First-principles data

GGA-PBE run on CrAu4 in I4/m, tetragonal finished: volume = 17.6 A^3/atom
PBE+D3(BJ) run on WMoO4 in Cm, monoclinic finished: volume = 11.5 A^3/atom
PET-OMat-S+D3(BJ) (machine-learned potential) run on HfTiSn2S8 in C2/m finished: volume = 21.9 A^3/atom
SevenNet-0 (machine-learned potential) run on Ge2N2O in Cmc21 finished: volume = 14.3 A^3/atom; vs experiment: volume 13.68 Å³/atom (diffraction)
PET-OMat-S (machine-learned potential) run on NbW2 in Cmmm, orthorhombic finished: volume = 16.8 A^3/atom
SevenNet-l3i5 (machine-learned potential) run on Na4Zn4AsPSb2 in I4mm finished: volume = 22.4 A^3/atom
r²SCAN run on V2AlB2 in Cmmm finished: volume = 10.2 A^3/atom
GGA-PBEsol run on bcc Ta finished: volume = 17.7 A^3/atom; vs experiment: volume 18.01 Å³/atom (diffraction)
GGA-PBEsol run on SnGeO4 in Cmmm, orthorhombic finished: volume = 10.8 A^3/atom
SevenNet-l3i5 (machine-learned potential) run on InGa2P2As in Cm, monoclinic finished: volume = 23.6 A^3/atom
MACE-MPA-0 (machine-learned potential) run on In3GaTe4 in I422, tetragonal finished: volume = 32.5 A^3/atom
GGA-PBE run on HfVO4 in I41md, tetragonal finished: volume = 11.4 A^3/atom
PET-OMAD-S (machine-learned potential) run on In3AlB2N6 in P31m, trigonal finished: volume = 11.2 A^3/atom
PET-OMat-S (machine-learned potential) run on BiNb2Ge2Sb in P4mm, tetragonal finished: volume = 20.1 A^3/atom
r²SCAN run on BaSrHf2O6 in P4/mmm, tetragonal finished: volume = 14.1 A^3/atom
PET-OMAD-S+D3(BJ) (machine-learned potential) run on In2AlP2As in P3m1, trigonal finished: volume = 23.8 A^3/atom
GGA-PBEsol run on Ag5PdSn2 in Pmm2, orthorhombic finished: volume = 17.6 A^3/atom
PET-MAD-S 1.6 (machine-learned potential) run on GaCl2 in Pnna, orthorhombic finished: volume = 27.8 A^3/atom; vs experiment: volume 27.92 Å³/atom (diffraction)
GGA-PBEsol run on Cs4Bi2AsCl3 in Cm, monoclinic finished: volume = 46.1 A^3/atom
GGA-PBE run on InAl3O6 in R3 finished: volume = 9.7 A^3/atom
GGA-PBE run on Nb6CN2 in P-31m, trigonal finished: volume = 13.7 A^3/atom
MACE-MPA-0 (machine-learned potential) run on GaAl2N3 in Cmc21, orthorhombic finished: volume = 11.0 A^3/atom
PET-MAD-S 1.6 (machine-learned potential) run on NbW in P21/m, monoclinic finished: volume = 17.0 A^3/atom
GGA-PBEsol run on cubic GeTe in Fm-3m finished: volume = 25.7 A^3/atom; vs experiment: volume 27.16 Å³/atom (diffraction)